In experiments on PtSiTa (Pnma), the Debye temperature is 318 K (polycrystal, calorimetric, low-temperature specific heat). Calculations on PtSiTa (Pnma) with PBEsol yield a Debye characteristic temperature from elastic data of 320.4 K.

Calculations on LiSiZr (P6̄m2) with HISS yield a Debye characteristic temperature from elastic data of 582.6 K.

Calculations on Al₅Co (Pmmm) with PBEsol yield a Debye characteristic temperature from elastic data of 477.3 K.

With r2SCAN, we obtain for MoIr (P4/mmm) a Debye characteristic temperature from elastic data of 463.4 K.

With PET-OMat-S (machine-learned potential), we obtain for BaBiSb₂ (C2/m) a Debye characteristic temperature from elastic data of 133.1 K.

With r2SCAN, we obtain for FLaTe (P6̄m2) a Debye characteristic temperature from elastic data of 280.7 K.

With PBEsol, we obtain for Bi₂La₃Te (Immm) a Debye characteristic temperature from elastic data of 198.1 K.

With HSE06, we obtain for GaLiSTe (Cc) a Debye characteristic temperature from elastic data of 248.5 K.

Calculations on La₂O₆PbSn (R3̄) with PBEsol yield a Debye characteristic temperature from elastic data of 314.0 K.

Calculations on LaLi₂NaP₂ (P3̄m1) with PBEsol yield a Debye characteristic temperature from elastic data of 440.9 K.

With HSE06, we obtain for LaPtSb (P3m1) a Debye characteristic temperature from elastic data of 218.7 K.

Calculations on Ti4Ta3VMn2 (Amm2) with MACE-MPA-0 (machine-learned potential) yield a Debye characteristic temperature from elastic data of 239.9 K.